{"compound": "Cu2GaS3", "space_group": "Cc", "method": "r2SCAN+rVV10", "formation energy [eV/atom]": -0.6}
{"compound": "Ti2Ge3Si", "space_group": "Pmma", "system": "(113) surface", "method": "DFT (r2SCAN)", "work function [eV]": 4.5}
{"compound": "RuSbS", "space_group": "P21/c", "system": "(100) surface", "method": "r2SCAN+rVV10", "surface energy [J/m2]": 1.5}
{"compound": "vanadium dioxide(B)", "space_group": "C2/m", "system": "share: 15", "experimental value": "band gap 0.6 eV (give or take 0.1, in a phase that strain holds, at an unstated temperature, by infrared spectroscopy and ellipsometry, on a twinned crystal)", "method": "HSE06 with 15% exact exchange", "band gap by HSE06 with 15% exact exchange [eV]": 0.00}
{"compound": "double perovskite Ca2CoTeO6", "system": "element: O, face: (0 0 1)", "method": "r2SCAN+U", "energy of a vacancy of O in a face [eV]": 2.77}
{"compound": "Ag8Sn3", "space_group": "C2/m", "method": "DFT (r2SCAN)", "density [g/cm³]": 9.62, "energy above competing phases [meV/atom]": 54, "cohesive energy [eV/atom]": 2.92, "states at Fermi level [per eV per atom]": 0.32}
{"compound": "Si2BSb", "space_group": "I-42d", "method": "DFT (r2SCAN)", "density [g/cm³]": 4.24, "energy above competing phases [meV/atom]": 143, "cohesive energy [eV/atom]": 4.38}
{"compound": "Ba5Ga4Se10", "space_group": "Fmm2", "method": "DFT (r2SCAN)", "magnetic moment [μB/atom]": 0.0}
{"compound": "Ti2NbSi", "space_group": "Cmcm", "system": "(021) surface", "method": "DFT (r2SCAN)", "surface energy [J/m2]": 2.4}
{"compound": "ThFeAsN", "space_group": "P4/nmm", "method": "BEEF-vdW", "largest atomic moment [μB]": 2.36, "magnetisation [T]": 0.00, "size of the spin polarisation at Fermi level [%]": 0.00, "lead of parallel spins over the best other order [meV per magnetic atom]": -202}
{"compound": "double perovskite Sr2EuSbO6", "method": "hybrid DFT (HSE06)", "calculated least direct gap [eV]": 3.68}
{"compound": "calcium metaborate", "space_group": "P21/c", "system": "ion: O, by: vacancy, directions: 1", "method": "r2SCAN (on a learned potential's structures, which DFT didn't relax again where its forces were small, with any size correction from that potential's own relaxations)", "migration barrier for O by vacancies along the easiest path [eV]": 0.55}
{"compound": "Nb2Te3", "space_group": "C2/m", "method": "r2SCAN+rVV10", "shear modulus [GPa]": 33, "Young's modulus [GPa]": 83}
{"compound": "MgV2O5", "space_group": "Cmcm", "method": "a search for hops corrected in HSE06 (with a learned potential, which alone relaxed some or all structures)", "migration barrier for interstitial Cu along the easiest path, by HSE06 [eV]": 0.616}
{"compound": "RbBa23Sr8O32", "space_group": "P4/mmm", "method": "r2SCAN0", "formation energy [eV/atom]": -2.7}
{"compound": "IrCu", "space_group": "R-3m", "method": "DFT (r2SCAN)", "formation energy [eV/atom]": 0.1}
{"compound": "SrMg2As2", "space_group": "P-3m1", "method": "DFT (r2SCAN)", "calculated band gap [eV]": 1.7}
{"compound": "Mg3Fe3(AsO4)4", "space_group": "P21/c", "method": "r2SCAN+U", "bulk modulus [GPa]": 64}
{"compound": "La2MgRu2", "space_group": "P4/mbm", "system": "(100) surface", "method": "DFT (r2SCAN)", "surface energy [J/m2]": 0.8}
{"compound": "Sc11Ga20RuO48", "space_group": "F222", "method": "hybrid DFT (HSE06)", "calculated band gap [eV]": 2.7}
{"compound": "Co2ZnSi", "space_group": "Fm-3m", "system": "(110) surface", "method": "DFT (r2SCAN)", "surface energy [J/m2]": 1.8}
{"compound": "AgCu2SbTe4", "space_group": "I-42m", "method": "r2SCAN+rVV10", "formation energy [eV/atom]": 0.0}
{"compound": "Rh3SnBi2", "space_group": "Cmcm", "method": "DFT (r2SCAN)", "shear modulus [GPa]": 50, "Young's modulus [GPa]": 132}
{"compound": "Al11O15N", "space_group": "P1", "method": "r2SCAN+rVV10", "formation energy [eV/atom]": -3.2}
{"compound": "InGeSe", "space_group": "R-3m", "method": "hybrid DFT (HSE06)", "calculated least direct gap [eV]": 0.79, "calculated band gap with spin-orbit coupling [eV]": 0.76}
{"compound": "Cr5Si3", "space_group": "I4/mcm", "system": "no spin", "experimental value": "Cr5Si3 (I4/mcm): band gap 0 eV (metallic, no gap)", "method": "DFT (r2SCAN)", "calculated band gap [eV]": 0.0}
{"compound": "La2PdAl4Ge2", "space_group": "I4/mmm", "method": "derived from r2SCAN, and from the RPA on the lowest face (on RPBE's orbitals, with r2SCAN's relaxation)", "ratio of shear modulus times atomic spacing to surface energy by the RPA": 14.0}
{"compound": "AgBSe2", "space_group": "I-42d", "method": "hybrid DFT (HSE06)", "calculated least direct gap [eV]": 2.65, "calculated band gap with spin-orbit coupling [eV]": 2.60, "density [g/cm³]": 6.02, "energy above competing phases [meV/atom]": 48}
{"compound": "K2NiF4-type Sr2HfO4", "method": "evGW0", "calculated band gap [eV]": 6.2}
{"compound": "Bi8NiIn3Nb4O28", "space_group": "P1", "method": "DFT (r2SCAN)", "remark": "the magnetic order is undecided", "magnetic moment [μB/atom]": 0.1}
{"compound": "Hf5Si3N", "space_group": "P63/mcm", "system": "Al_i defect", "method": "DFT (r2SCAN)", "voltage for one added Al atom [V]": -1.57, "volume that one added Al atom takes up [Å³]": 20.3, "change of the cell's net moment with one Al atom added [μB]": 0.00}
{"compound": "SrPbBr2F2", "space_group": "P4mm", "method": "the study of doping limits (r2SCAN, against HSE06's band edges)", "n-type doping limit below the conduction-band bottom [eV]": 0.96}